First-principles data

crystal  symmetry  system  method  remark  result  experiment
InGa$_{2}$N$_{3}$  R3, rhombohedral  +1.2% biaxial strain in the (0001) plane  PBE0@PBE  -  calculated minimum direct band gap 2.322 eV  -
CdI2  R-3m  -  PBE+D3(BJ)  -  VRH shear modulus G 9.23 GPa; Young's modulus (Voigt–Reuss–Hill average) 23.61 GPa; elastic constant C$_{11}$ 42.76 GPa; elastic constant C$_{12}$ 15.23 GPa; elastic constant C$_{13}$ 8.41 GPa  CdI2 (CdI2 type, P-3m1): shear modulus = 8.51 GPa (298 K, Hill average of single-crystal elastic constants, Brillouin scattering)
Ga$_{4}$PAs$_{2}$Sb  Amm2, orthorhombic  -  PET-OMat-S (machine-learned potential)  -  V/N 25 Å^3/atom  -
alpha-NaVO$_{3}$  -  -  PBE+U  -  magnetic moment 0.0 μ_B/atom  -
RbF  Fm$\bar{3}$m, cubic  -  LDA  -  polycrystalline longitudinal elastic wave velocity v$_{l}$ 3.772 km s⁻¹; polycrystalline transverse sound velocity 1.973 km s⁻¹; Debye temperature from elastic wave velocities 240.6 K  longitudinal speed of sound = 3.42 km/s (rock salt, polycrystal), transverse speed of sound = 1.828 km/s (rock salt, 295 K, Hill average of single-crystal constants, ultrasonic pulse), Debye temperature = 228 K
Cs$_{2}$SnPbCl$_{6}$  P4/mmm, tetragonal  -  PBE  -  m$_{h}$* (harmonic average over directions) 0.141 m0  -
CaCr4O7  C2/c  -  PBE+U  -  magnetic moment 1.0 μ_B/atom  -
W$_{2}$MoGeSi$_{5}$  Fmm2, orthorhombic  +2.4% biaxial strain in the (001) plane  PET-OMAD-S (machine-learned potential)  -  V/N 14 Å^3/atom  -
YSc2Ga2N5  Imm2  on the lattice of YSc2In2N5  LDA  -  m$_{h}$* (harmonic average over directions) 0.487 m0  -
Fe$_{3}$Co$_{2}$Mn  Cmmm, orthorhombic  -  PBE  -  formation energy from the elements 0.0 eV atom⁻¹  -
TaVS$_{5}$  I4mm, tetragonal  at 3 GPa  PBEsol  -  relative volume variation -5.380 %  -
CaSc2Sn2  P4mm  -  HSE06  doubtful: the step to a band edge, which was taken from another method's bands, may not hold here  calculated E$_{gap}$ 0.4 eV  -
Pb$_{4}$SnSe$_{5}$  I4/mmm, tetragonal  -  PET-OMAD-S (machine-learned potential)  -  V/N 28 Å^3/atom  -
Mg$_{2}$GeO$_{4}$  P$\bar{3}$m1, trigonal  +0.5% biaxial strain in the (0001) plane  MACE-MPA-0 (machine-learned potential)  -  E$_{strained}$ − E$_{unstrained}$ 0.365 meV atom⁻¹; mean biaxial stress (tension positive) 1.022 GPa  -
CaC$_{6}$  Pm$\bar{3}$m, cubic  on the lattice of CaB6  r2SCAN  -  calculated E$_{gap}$ 0.0 eV  unstrained CaC6 (R-3m): band gap = 0 eV (a metal, no gap)
In$_{7}$N$_{5}$As$_{2}$  R3m, rhombohedral  -  PBE  -  V/N 20 Å^3/atom  -
Co$_{3}$Ta$_{2}$Si$_{4}$  P$\bar{3}$m1, trigonal  -  r2SCAN  -  DOS near E$_{F}$ (about ±0.2 eV) 0.393 states/eV per atom  -
Sn4Te3Se  R3m  -  PBEsol  -  formation energy from the elements -0.3 eV atom⁻¹  -
NiPt  R-3m  -  SevenNet-0 (machine-learned potential)  -  formation energy from the elements 0.0 eV atom⁻¹  NiPt (P4/mmm): formation enthalpy = -19 kJ/mol (298 K, calorimetry)
ZrTaWC3  #164  under uniaxial strain of -1.6% in the [1-100] direction  PBEsol  -  mean ε$_{trans}$ 0.423 %  -
tetrataenite (NiFe)  -  +3% biaxial strain in the (110) plane  r2SCAN  -  DOS near E$_{F}$ (about ±0.2 eV) 0.554 states/eV per atom; average Fermi velocity 5.511 10⁵ m/s; spin polarization near the Fermi level -52.92 %; maximum local spin moment 2.875 μ_B  unstrained NiFe (alloy, Fm-3m): ordered moment = 2.6 μB (for Fe, neutron diffuse scattering)
WReS$_{2}$Se$_{2}$  Pm, monoclinic  -  LDA (VWN)  -  calculated E$_{gap}$ 0.0 eV  -
TaS$_{2}$  -  ultrathin sheet  PBE  -  work function 5.9 eV  -
Ta$_{3}$W$_{2}$C$_{5}$  Immm, orthorhombic  +0.5% biaxial strain in the (001) plane  PBE  -  calculated E$_{gap}$ 0.0 eV  -
Zn$_{6}$STe$_{5}$  Cm, monoclinic  -  PBE  -  calculated E$_{gap}$ 0.7 eV  -
6H-SiC  -  +2% biaxial strain in the (0001) plane, other dimensions held  HSE06@PBE  -  calculated E$_{gap}$ 2.9 eV  unstrained SiC (6H, P63mc): band gap = 3.02 eV
TaN  P6$_{3}$/mmc, hexagonal  -  MACE-MPA-0 (machine-learned potential)  without LO-TO splitting  highest-frequency Γ mode without LO–TO splitting 622 cm^-1  -
YInAlN3  P-3m1  P-3m1 order with 0% unlike pairs  PBE  -  formation energy from the elements -0.7 eV atom⁻¹  -
Sb$_{2}$NAs  P$\bar{4}$m2, tetragonal  -  SCAN  -  V/N 24 Å^3/atom  -
GeSi3C6  Cm  -2% biaxial strain in the (001) plane  PBE  -  longest Ge–neighbour distance in the first coordination sphere 2.426 angstrom; ε$_{⊥}$ (normal to the (001) plane) 1.384 %  -
GeSb$_{2}$Se$_{2}$Te$_{2}$  I$\bar{4}$m2, tetragonal  -  r2SCAN  -  a 5.872 angstrom; cell length c 11.94 angstrom; theoretical density 5.882 g cm⁻³; average nearest-neighbor distance 2.908 angstrom  -
LaScIn$_{6}$  P4/mmm, tetragonal  +1.2% biaxial strain in the (001) plane  PBEsol  -  mean biaxial stress (tension positive) 1.357 GPa  -